DFT results

crystal & symmetry & system & method & remark & result & experiment \\
\hline
Mn2FeC6As6 & P-31m & - & DFT-HSE06 & - & net magnetization 0.67 Bohr magnetons per atom & - \\
Ta3TiV2C6 & P3m1 & - & r2SCAN+SOC & - & computed bandgap energy 0.00 eV & - \\
NaLi2Au3C6 & R32, #155 & - & DFT-r2SCAN & - & E_form 0.14 eV atom⁻¹ & - \\
Cu2YGaSe4 & I-42m, #121 & - & DFT-r2SCAN & without LO-TO splitting & maximum zone-center phonon frequency (no LO-TO splitting) 247 cm^-1 & - \\
Zn5S4Te & R3m, #160 & - & HISS+SOC & - & computed Eg (direct) 1.219 eV & - \\
scandium(III) telluride & R-3, #148 & - & PET-OMAD-S (machine-learned potential) & - & GH 26.72 GPa; Young's modulus E in the Hill approximation 64.80 GPa; second-order elastic constant C11 70.30 GPa; second-order elastic constant C12 17.75 GPa; second-order elastic constant C13 23.59 GPa; second-order elastic constant C33 67.67 GPa & - \\
HfCr2N & P4/nmm, #129 & constrained to the HfV2N lattice & DFT-PBEsol & - & computed bandgap energy 0.00 eV & - \\
CsRb3Sb2F10 & Amm2, #38 & - & DFT-r2SCAN & - & me* 1.15 mₑ & - \\
NiIn2 & I4/mcm, #140 & - & DFT-r2SCAN & without LO-TO splitting & maximum zone-center phonon frequency (no LO-TO splitting) 201 cm^-1 & - \\
Mg2GeSiN4 & I-4, #82 & - & DFT-HSE06 & - & computed Eg (direct) 4.877 eV & - \\
Ti3TaIn2 & P-3m1 & - & DFT-r2SCAN & - & density ρ 8.400 g/cm3; nearest-neighbor distance averaged over all atoms 2.817 angstrom; unit-cell edge length a 4.677 angstrom; lattice parameter c 5.783 angstrom; ⟨dNN⟩ (In site, 11-fold coordination) 2.970 angstrom & - \\
RhAl7 & P4/mmm, #123 & - & DFT-PBEsol & - & average volume per atom 15.2 A^3/atom & - \\
Rb2Cd2H4ClF & I4/mmm & - & DFT-PBEsol & - & E_form -0.66 eV atom⁻¹ & - \\
Ga2NAs & P3m1, #156 & - & LDA (VWN) & - & computed bandgap energy 0.00 eV & - \\
La4Pd3O8 & I4/mmm, #139 & -0.8% (001) biaxial strain & DFT-r2SCAN & - & average volume per atom 14.5 A^3/atom & - \\
SnGeSb2S5 & R3m, #160 & - & vdW-DF3-opt1 & - & E_form -0.37 eV atom⁻¹ & - \\
AgCuAl2Se4 & I-4, #82 & - & DFT-PBEsol & doubtful & mean high-frequency relative permittivity 8.002; mean long-wavelength refractive index 2.829 & - \\
CuSn5 & Cmmm, #65 & - & AM05 & - & average volume per atom 23.5 A^3/atom & - \\
molybdenum mononitride & P63/mmc, #194 & under uniaxial strain of +0.75% in the [0001] direction & HSE12 & - & mean density of states in a window of roughly ±0.2 eV centred on EF 0.249 states/eV per atom; E_strain 1.212 meV/atom; stress along the uniaxial loading direction (positive for tension) 5.074 GPa & - \\
Pd7Fe & Fm-3m, #225 & - & DFT-HSE06 & - & mean density of states in a window of roughly ±0.2 eV centred on EF 0.478 states/eV per atom; DOS spin polarization near EF -63.19 %; largest local spin magnetic moment μ_spin 3.842 μ_B & - \\
NdNi4Cd & F-43m & - & DFT-PBEsol & - & unit-cell edge length a 6.969 angstrom; density ρ 9.646 g/cm3; nearest-neighbor distance averaged over all atoms 2.592 angstrom & - \\
Ti6Al2O & P-3m1, #164 & - & MACE-MPA-0 (machine-learned potential) & without LO-TO splitting & maximum zone-center phonon frequency (no LO-TO splitting) 490 cm^-1 & - \\
Rh & I4/mmm & - & DFT-PBEsol & - & mean density of states in a window of roughly ±0.2 eV centred on EF 1.484 states/eV per atom; average band velocity magnitude at EF 5.261 10⁵ m/s & - \\
MgGeN2 & I-42d & - & r2SCAN+D3(BJ) & - & computed bandgap energy 3.25 eV & MgGeN2 (Pna21): band gap = 4.28 eV (film, optical transmittance) \\